At the DFT-r2SCAN level, tolovkite (IrSbS) (remark: without LO-TO splitting) shows a maximum zone-center phonon frequency (no LO-TO splitting) of 358 cm⁻¹. According to DFT-r2SCAN, Rb2Ca2SbBi (P4mm) (+3% uniaxial strain along [100]) (remark: without LO-TO splitting) has a maximum zone-center phonon frequency (no LO-TO splitting) of 192 cm⁻¹. At the DFT-r2SCAN level, ordered Ga0.5Al0.5N (Cm) (+2.25% uniaxial strain along [100], other dimensions held) (remark: without LO-TO splitting) shows a maximum zone-center phonon frequency (no LO-TO splitting) of 703 cm⁻¹. According to PET-MAD-S 1.6 (machine-learned potential), Al2InGaNSb3 (Amm2) (remark: without LO-TO splitting) has a maximum zone-center phonon frequency (no LO-TO splitting) of 899 cm⁻¹. At the DFT-HSE06 level, KLi2F3 (Immm) (-1.6% biaxial strain in the (010) plane) (remark: without LO-TO splitting) shows a maximum zone-center phonon frequency (no LO-TO splitting) of 501 cm⁻¹. At the DFT-PBEsol level, InGa2B2Bi5 (R3m) (on the lattice of InGa2B2Sb5) (remark: without LO-TO splitting) shows a maximum zone-center phonon frequency (no LO-TO splitting) of 513 cm⁻¹. At the DFT-r2SCAN level, CaAgAs (I4/mmm) (remark: without LO-TO splitting) shows a maximum zone-center phonon frequency (no LO-TO splitting) of 193 cm⁻¹. At the MACE-MPA-0 (machine-learned potential) level, zincite (zinc monoxide) (remark: without LO-TO splitting) shows a maximum zone-center phonon frequency (no LO-TO splitting) of 504 cm⁻¹. When it is measured, the highest zone-centre phonon is 551.7 cm⁻¹ (single crystal, 10 K, inelastic neutron scattering). At the PET-OMat-S (machine-learned potential) level, SrCuGe3 (I4mm) (remark: without LO-TO splitting) shows a maximum zone-center phonon frequency (no LO-TO splitting) of 204 cm⁻¹. At the DFT-PBEsol level, beta-ZrSi (Cmcm) (remark: without LO-TO splitting) shows a maximum zone-center phonon frequency (no LO-TO splitting) of 406 cm⁻¹. According to DFT-PBEsol, chalcopyrite CuAlS2 (I-42d) (+1.5% biaxial strain in the (110) plane) (remark: without LO-TO splitting) has a maximum zone-center phonon frequency (no LO-TO splitting) of 428 cm⁻¹. Experimentally, unstrained CuAlS2 (I-42d) has a highest zone-centre phonon of 446 cm⁻¹ (single crystal, 300 K, Raman scattering). According to DFT-HSE06, RhCu5 (P4/mmm) (remark: without LO-TO splitting) has a maximum zone-center phonon frequency (no LO-TO splitting) of 243 cm⁻¹. At the r2SCAN+D3(BJ) level, CB4Cl6O (R3m) (at 3 GPa) (remark: without LO-TO splitting) shows a maximum zone-center phonon frequency (no LO-TO splitting) of 2217 cm⁻¹. According to DFT-r2SCAN, scandium monotelluride (P6_3/mmc) (+0.8% biaxial strain in the (0001) plane) (remark: without LO-TO splitting) has a maximum zone-center phonon frequency (no LO-TO splitting) of 216 cm⁻¹. According to PET-OMAD-S (machine-learned potential), Hg3ZnS2Se2 (Cmm2) (remark: without LO-TO splitting) has a maximum zone-center phonon frequency (no LO-TO splitting) of 275 cm⁻¹. According to AM05, hexagonal close-packed titanium (+1% uniaxial strain along [11-20], other dimensions held) (remark: without LO-TO splitting) has a maximum zone-center phonon frequency (no LO-TO splitting) of 191 cm⁻¹. At the DFT-r2SCAN level, Sc2CuSn (F-43m) (remark: without LO-TO splitting) shows a maximum zone-center phonon frequency (no LO-TO splitting) of 201 cm⁻¹. At the DFT-PBEsol level, orthorhombic tungsten diphosphide (-2% biaxial strain in the (100) plane) (remark: without LO-TO splitting) shows a maximum zone-center phonon frequency (no LO-TO splitting) of 568 cm⁻¹. In experiments on unstrained WP2 (Cmc21), the highest zone-centre phonon is 550 cm⁻¹ (single crystal, Raman scattering). According to DFT-r2SCAN, Mg2CuAlSe4 (I-42m) (+3% biaxial strain in the (100) plane) (remark: without LO-TO splitting) has a maximum zone-center phonon frequency (no LO-TO splitting) of 347 cm⁻¹. At the SevenNet-0 (machine-learned potential) level, NiAuSn (I4/mmm) (remark: without LO-TO splitting) shows a maximum zone-center phonon frequency (no LO-TO splitting) of 177 cm⁻¹. At the HISS level, AgSb3S6 (C2/m) (remark: without LO-TO splitting) shows a maximum zone-center phonon frequency (no LO-TO splitting) of 358 cm⁻¹. According to DFT-PBEsol, In4N2PAs (Pm) (remark: without LO-TO splitting) has a maximum zone-center phonon frequency (no LO-TO splitting) of 490 cm⁻¹. According to DFT-r2SCAN, columbite titanium(IV) oxide (-1.5% biaxial strain in the (001) plane, other dimensions held) (remark: without LO-TO splitting) has a maximum zone-center phonon frequency (no LO-TO splitting) of 853 cm⁻¹. Experimentally, unstrained TiO2 (rutile, P42/mnm) has a highest zone-centre phonon of 826 cm⁻¹ (Raman-active B2g mode). According to DFT-HSE06, YNiMnZn (R3m) (remark: without LO-TO splitting) has a maximum zone-center phonon frequency (no LO-TO splitting) of 227 cm⁻¹.